Simulation summary

orthorhombic Al2Cr2Cs2O7 (space group Imm2, orthorhombic)
functional: DFT-r2SCAN
largest on-site spin moment: 1.920 μB

triclinic CoF6NaSr (space group P1, triclinic)
functional: DFT-r2SCAN
largest on-site spin moment: 3.250 μB

YCoSn (space group Pnma)
functional: DFT-PBE
largest on-site spin moment: 0.540 μB

NaFeO2 (space group C2/m), +2% uniaxial strain along [001], other dimensions held
functional: DFT-r2SCAN
largest on-site spin moment: 4.075 μB
experiment: unstrained NaFeO2 (β, Pna21): ordered moment 4.2 μB (for Fe, 290 K)

orthorhombic BaFeO3Rb (space group Cmce, orthorhombic)
functional: PBE+U
largest on-site spin moment: 4.100 μB

tetragonal chromium niobate (space group I-4m2, tetragonal), (110) biaxial strain, ε = -0.5%
functional: LDA+U
largest on-site spin moment: 2.953 μB

pyrophanite (MnTiO3) (space group R-3)
functional: DFT-PBEsol
largest on-site spin moment: 4.140 μB
experiment: ordered moment 4.55 μB (trigonal, for Mn, 4.2 K)

KCrS2 (space group R-3m), on the lattice of KTiS2
functional: DFT-PBEsol
largest on-site spin moment: 2.887 μB
experiment: unstrained KCrS2 (R-3m): ordered moment 3.04 μB (for Cr, by neutron scattering)

hexagonal MoS2Se2V (space group P-6m2, hexagonal), (0001) biaxial strain, ε = +2.4%
functional: r2SCAN+rVV10
largest on-site spin moment: 1.094 μB

orthorhombic FeGe2HgO6 (space group C222, orthorhombic)
functional: DFT-r2SCAN
largest on-site spin moment: 3.710 μB

monoclinic chromium diiodide (space group P2_1, monoclinic), +4.5% biaxial strain parallel to (010), zero out-of-plane strain
functional: PBE+D3(BJ)
largest on-site spin moment: 3.656 μB
energy relative to the unstrained structure: 20.76 meV atom⁻¹
mean biaxial stress (tension positive): 2.207 GPa
experiment: unstrained CrI2 (Cmc21): ordered moment 2.95 μB (for Cr, 8 K, time-of-flight neutron powder diffraction)

EuCaTi2O6 (space group P4/mmm)
functional: DFT-PBEsol
largest on-site spin moment: 6.464 μB